{"formula": "A15 trivanadium silicide", "xc": "DFT (PBE)", "computed band gap [eV]": 0.00, "experiment": "band gap 0 eV (a metal, no gap)"}
{"formula": "HfTi", "sg": "P3̄m1, No. 164", "case": "2/2 superlattice", "xc": "SCAN", "computed band gap [eV]": 0.00}
{"formula": "MgCd3Se2S2", "sg": "Cmm2", "case": "1 + 1 superlattice", "xc": "WC", "computed band gap [eV]": 1.01}
{"formula": "MoSSe", "case": "sheet, bilayer, one layer rotated by 180°, S at the hollow site", "xc": "DFT-LDA", "computed band gap [eV]": 0.90}
{"formula": "hafnium silicate (HfSiO₄)", "sg": "I4₁md, No. 109", "xc": "DFT (PBE)", "computed band gap [eV]": 3.46, "experiment": "HfSiO4 (amorphous): band gap 6.0 eV"}
{"formula": "BiSbSe₂Te", "case": "sheet, 2L, parallel, top-layer Se over bottom-layer Te", "xc": "PBE+D3", "computed band gap [eV]": 0.58}
{"formula": "ScInGa2O6", "sg": "P-3m1", "case": "1 + 1 superlattice", "xc": "hybrid DFT (HSE06)", "computed band gap [eV]": 4.03}
{"formula": "InGaSb2", "sg": "P3m1", "case": "1 + 1 superlattice", "xc": "AM05", "computed band gap [eV]": 0.00, "experiment": "Ga0.5In0.5Sb (alloy, F-43m): band gap 0.34 eV"}
{"formula": "BiScO3", "sg": "R3c", "xc": "DFT (PBE)", "computed band gap [eV]": 3.13}
{"formula": "Na₂TaNbO₆", "sg": "Pmm2, No. 25", "case": "2/2 superlattice", "xc": "DFT (r2SCAN)", "computed band gap [eV]": 2.59}
{"formula": "InGaN₂", "sg": "Pmc2₁, No. 26", "xc": "mBJ", "computed band gap [eV]": 1.64, "experiment": "In0.5Ga0.5N (alloy, wurtzite, P63mc): band gap 1.75 eV (film, 295 K, optical absorption)"}
{"formula": "Mg₂CdAsP", "sg": "Pmm2, No. 25", "case": "1/1 superlattice", "xc": "PW91", "computed band gap [eV]": 0.00}
{"formula": "HfZrCoP", "sg": "P-1", "case": "2 + 2 superlattice", "xc": "DFT (PBE)", "computed band gap [eV]": 0.00}
{"formula": "Cd₂MgZnO₄", "sg": "P4̄m2, No. 115", "case": "2/2 superlattice", "xc": "BLYP", "computed band gap [eV]": 0.50}
{"formula": "WSeTe", "case": "sheet, bilayer, one layer rotated by 180°, Te at the hollow site", "xc": "vdW-DF-C09", "computed band gap [eV]": 0.78}
{"formula": "YScAlInN₄", "sg": "Pm, No. 6", "case": "2/2 superlattice", "xc": "DFT (r2SCAN)", "computed band gap [eV]": 1.82}
{"formula": "Cd₂AsBr", "case": "sheet, 180°-twisted bilayer, Cd-on-Cd stacking", "xc": "hybrid DFT (HSE06)", "computed band gap [eV]": 0.26}
{"formula": "Cs2Na2TeS", "sg": "P4mm", "case": "1 + 1 superlattice", "xc": "hybrid DFT (HSE06)", "computed band gap [eV]": 2.86}
{"formula": "fcc palladium", "xc": "MS2", "computed band gap [eV]": 0.00, "experiment": "band gap 0 eV (a metal, no gap)"}
{"formula": "indium monotelluride (InTe)", "case": "sheet, bilayer, one layer rotated by 180°, Te at the hollow site", "xc": "HSE06@PBE", "computed band gap [eV]": 1.44}
{"formula": "InAlO₃", "sg": "P6₃/mmc, No. 194", "xc": "HSE06@PBE", "computed band gap [eV]": 3.99}
{"formula": "Ti2PBr", "sg": "P-6m2", "xc": "DFT-LDA", "computed band gap [eV]": 0.00}
{"formula": "ScBN2", "sg": "P3m1", "xc": "GW (G0W0 from PBE)", "computed band gap [eV]": 2.91}
{"formula": "Mg2SnGeO6", "sg": "Cm", "case": "1 + 1 superlattice", "xc": "PBE0@PBE", "computed band gap [eV]": 2.75}
{"formula": "SnS2", "case": "sheet, two layers, parallel, S over S", "xc": "HSEsol", "computed band gap [eV]": 2.24}
{"formula": "Li₂Cu₂TiS₄", "sg": "I4̄2m, No. 121", "case": "1/1 superlattice", "xc": "r²SCANh", "computed band gap [eV]": 2.37}
{"formula": "cobalt dioxide (CoO₂)", "case": "sheet, 2L, parallel, top-layer O over bottom-layer Co", "xc": "DFT-LDA", "computed band gap [eV]": 0.00}
{"formula": "zinc-blende GaAs", "sg": "F-43m", "xc": "PBE+D4", "computed band gap [eV]": 0.38, "experiment": "band gap 1.43 eV (bulk)"}
{"formula": "CuPt-ordered InAlP₂", "sg": "R3m, No. 160", "xc": "HSE06@PBE", "computed band gap [eV]": 2.09, "experiment": "Al0.5In0.5P (alloy, F-43m): smallest direct gap 2.69 eV (film, 5 K)"}
{"formula": "HfZrW₂N₄", "sg": "P6̄m2, No. 187", "case": "1/1 superlattice", "xc": "DFT (PBE)", "computed band gap [eV]": 0.00}
{"formula": "MgZnO₂", "sg": "P4̄m2, No. 115", "xc": "HSE06@PBE", "computed band gap [eV]": 3.87, "experiment": "Mg0.5Zn0.5O (alloy): band gap 4.5 eV (film, metastable solid solution)"}
{"formula": "Cs₂V₂I₃Br₃", "sg": "P6̄m2, No. 187", "case": "1/1 superlattice", "xc": "r²SCAN+rVV10", "computed band gap [eV]": 1.64}